{"compound": "Ba2FeUO6", "space_group": "Fm-3m", "method": "r²SCAN+U", "energy of formation [eV per atom]": -3.11}
{"compound": "Pr3MgBi5", "space_group": "P6_3/mcm", "method": "DFT-r2SCAN", "shear modulus [GPa]": 11, "Young's modulus [GPa]": 31}
{"compound": "NiZrF6", "space_group": "R-3", "method": "r²SCAN+rVV10", "calculated least direct gap [eV]": 3.59}
{"compound": "CuH2F4", "space_group": "P2_1/c", "method": "r²SCAN+rVV10", "largest atomic moment [μB]": 0.73, "magnetisation [T]": 0.00, "lead of parallel spins over the best other order [meV per magnetic atom]": -25}
{"compound": "Rh13Cu2", "space_group": "I4/mmm", "method": "DFT-r2SCAN", "energy of formation [eV per atom]": 0.01}
{"compound": "La2Ni2Br", "space_group": "P-6m2", "method": "DFT-PBE", "density [g/cm³]": 6.31, "energy above competing phases [meV/atom]": -44, "cohesive energy [eV/atom]": 4.71, "states at Fermi level [per eV per atom]": 0.96}
{"compound": "CrNi3B4", "space_group": "Pm", "method": "DFT-r2SCAN", "calculated band gap [eV]": 0.00}
{"compound": "BaSi5PN9", "space_group": "P1", "method": "DFT-r2SCAN", "energy of formation [eV per atom]": -1.21}
{"compound": "mercury selenide", "space_group": "P4_2/m", "method": "DFT-HSE06", "calculated band gap [eV]": 0.30, "experiment": "HgSe (F-43m): band gap = 0.0 eV (zero-gap material)"}
{"compound": "Zr2Te", "space_group": "P4/nmm", "method": "r²SCAN+D4", "net moment [μB per atom]": 0.00}
{"compound": "BaLaGaO4", "space_group": "Pnma", "method": "HSEsol", "calculated band gap [eV]": 5.63}
{"compound": "Ag2MnV2O8", "space_group": "Cm", "method": "r²SCAN+U", "net moment [μB per atom]": 0.00}
{"compound": "V2RhB2", "space_group": "Cmmm", "method": "DFT-r2SCAN", "shear modulus [GPa]": 162, "Young's modulus [GPa]": 405}
{"compound": "Na2MnCl4", "space_group": "Fd-3m", "method": "DFT-PBE", "volume [Å³ per atom]": 25.2, "experiment": "Na2MnCl4 (Pbam): volume = 22.66 Å³/atom (diffraction)"}
{"compound": "RbFeCl3", "space_group": "I4/mcm", "method": "DFT-r2SCAN", "largest atomic moment [μB]": 3.46, "magnetisation [T]": 0.00, "lead of parallel spins over the best other order [meV per magnetic atom]": -94, "experiment": "RbFeCl3 (P63/mmc): ordered moment = 2 μB (for Fe, 1.6 K, neutron powder diffraction)"}
{"compound": "SrCrCl4", "space_group": "I4/mcm", "method": "r²SCAN+rVV10", "largest atomic moment [μB]": 3.40, "magnetisation [T]": 0.00, "lead of parallel spins over the best other order [meV per magnetic atom]": -10}
{"compound": "Bi2MnAlO6", "space_group": "Pc", "method": "r²SCAN+U+rVV10", "energy of formation [eV per atom]": -2.02}
{"compound": "lithium manganese(III) oxide", "space_group": "I4_1/amd", "method": "r²SCAN+U", "energy of formation [eV per atom]": -2.15, "experiment": "LiMnO2 (Pmmn): formation enthalpy = -839.4 kJ/mol (powder, 300 K)"}
{"compound": "Cs3ScCl6", "space_group": "I4/m", "method": "r²SCAN+rVV10", "energy of formation [eV per atom]": -2.45}
{"compound": "Rb2MnPdF6", "space_group": "Fm-3m", "method": "r²SCAN+U", "largest atomic moment [μB]": 4.10, "magnetisation [T]": 0.23, "lead of parallel spins over the best other order [meV per magnetic atom]": 56}
{"compound": "hafnium nitride bromide", "space_group": "Pmmn", "method": "G0W0 with the Bethe-Salpeter equation (from r²SCAN)", "calculated optical gap by G0W0 and the Bethe-Salpeter equation [eV]": 3.18, "energy of the lowest direct exciton by G0W0 and the Bethe-Salpeter equation [eV]": 3.18, "calculated binding energy of the exciton that the optical gap counts [eV]": 0.33}
{"compound": "ZrSiO", "space_group": "P4/nmm", "method": "DFT-r2SCAN", "shear modulus [GPa]": 122, "Young's modulus [GPa]": 301}
{"compound": "CoScAc2O6", "space_group": "Fm-3m", "method": "r²SCAN+U", "bulk modulus [GPa]": 190}
{"compound": "W2TeSeS2", "space_group": "Pmn21", "method": "vdW-DF3-opt2", "energy of formation [eV per atom]": -0.57}